First-principles data

Q: What does MACE-MPA-0 (machine-learned potential) give for Fe7 Ni1 in Im-3m?
A: The volume is 11.8 Å3/atom.

Task: estimate the LDA result for Ge1 Ti1 in F-43m (same cell size and shape as SnGe).
Answer: modulus of rigidity (Hill average) 3.10 GPa, VRH-averaged elastic modulus E 9.03 GPa, elastic stiffness coefficient c11 36.54 GPa, elastic stiffness coefficient c12 32.51 GPa and elastic stiffness coefficient c44 4.14 GPa

Q: What does PET-OMAD-S (machine-learned potential) give for La2WO6 in Ccce?
A: The modulus of rigidity (Hill average) is 21.47 GPa, the VRH-averaged elastic modulus E is 53.61 GPa, the Poisson's ratio (Voigt–Reuss–Hill average) is 0.248, the polycrystalline longitudinal elastic wave velocity v_l is 3.113 km s⁻¹, the polycrystalline transverse sound velocity is 1.802 km s⁻¹ and the Debye temperature from elastic constants is 238.5 K.

Task: estimate the HSE06@PBE result for H2 Li2 O1 S1 in Pm.
Answer: calculated minimum direct energy gap 4.604 eV

Q: What does SevenNet-l3i5 (machine-learned potential) give for Al8 Co1 Cu1 Rh2 Ru4 in Cmmm?
A: The wavenumber of the lowest-lying optical phonon at the Brillouin zone centre (negative if imaginary) is 98.58 cm^-1.

Q: What does HSE06@PBE give for a sheet of Hf1 S8 Sn3 (in-plane ε_xx = ε_yy = +2%)?
A: The electron affinity (EA) is 5.64 eV.

Task: estimate the r2SCAN result for Ga1 In1 Te2 in I222 (2 GPa).
Answer: lattice constant a 6.894 Å, b-axis length 8.152 Å, c lattice constant 8.219 Å, ρ_calc 6.323 g/cm³, average nearest-neighbor distance 2.856 Å and min. Ga–1NN distance 2.649 Å

Q: What does PBEsol give for molybdenum mononitride in P63/mmc?
A: The polycrystalline transverse sound velocity is 5.001 km s⁻¹ and the Debye temperature from elastic constants is 771.9 K.

Task: estimate the r2SCAN result for Al1 Cs2 Ga1 S4 in C2 ((001) biaxial strain, ε = +1.2%).
Answer: longest center-to-vertex distance in the Al coordination polyhedron 2.260 Å and ε_⊥ (normal to the (001) plane) -0.432 %

In experiments on In2Te5 (C2/c), the volume is 35.19 Å³/atom (diffraction).
Q: What does PBE give for diindium pentatelluride in I4/m?
A: The volume is 36.9 Å3/atom.

Q: What does r²SCAN+D3(BJ) give for S1 Se3 Sn1 Zr1 in P3m1?
A: The average electron effective mass is 0.44 m_0.

Task: estimate the PBE result for calcium orthogermanate in Pbam.
Answer: ΔE_f -2.45 eV atom⁻¹

Q: What does MACE-MPA-0 (machine-learned potential) give for Mn1 Mo6 Se8 in R-3?
A: The ΔE_f is -0.46 eV atom⁻¹.

Q: What does WC give for Cu1 N2 Rb1 Ti1 in P-4m2 (+3% uniaxial deformation along [100])?
A: The calculated minimum direct energy gap is 0.905 eV.

Task: estimate the HSE06 result for a sheet of titanium diselenide.
Answer: calculated electronic band gap 0.00 eV

Q: What does MACE-MPA-0 (machine-learned potential) give for a sheet of iridium oxide (in-plane ε_xx = ε_yy = +0.5%) (remark: without LO-TO splitting)?
A: The top zone-centre optical mode is 484 cm^-1.

Q: What does PBEsol give for Mo1 O4 Ta1 in P21/c?
A: The ΔE_f is -2.36 eV atom⁻¹.

Task: estimate the GW (G₀W₀@PBE) result for Bi1 H2 O4 Y1 in Pm.
Answer: calculated minimum direct energy gap 4.338 eV

Q: What does SevenNet-0+D3(BJ) (machine-learned potential) give for half-Heusler titanium nickel tin (+2.25% biaxial strain parallel to (001), zero out-of-plane strain)?
A: The strain energy is 14.69 meV atom⁻¹ and the average in-plane stress (tensile positive) is 6.002 GPa.

Task: estimate the PBE result for Ge1 Mo1 Pd1 in P-62m ((10-10) biaxial strain, ε = +3%).
Answer: c lattice constant 4.051 Å, ρ_calc 9.574 g/cm³, average nearest-neighbor distance 2.509 Å, min. Ge–1NN distance 2.398 Å, longest center-to-vertex distance in the Ge coordination polyhedron 2.710 Å and ε_⊥ (normal to the (10-10) plane) -3.054 %

When unstrained InN (P63mc) is measured, the volume is 15.39 Å³/atom (diffraction).
Q: What does PBE give for wurtzite InN in P63mc (+1.5% biaxial strain in the (0001) plane)?
A: The volume is 16.4 Å3/atom.

Task: estimate the MACE-MPA-0 (machine-learned potential) result for Hf1 Mo1 P2 in P-3m1.
Answer: wavenumber of the lowest-lying optical phonon at the Brillouin zone centre (negative if imaginary) 131.6 cm^-1

Q: What does SevenNet-l3i5+D3(BJ) (machine-learned potential) give for Al1 N5 Sc4 in I4/mmm (+1% uniaxial deformation along [100])?
A: The volume is 10.8 Å3/atom.

Measurements on unstrained TiO2 (P21/c) find a volume of 8.68 Å³/atom (diffraction).
Task: estimate the revPBE result for baddeleyite-type titanium dioxide in P21/c ((010) biaxial strain, ε = -0.5%).
Answer: volume 10.1 Å3/atom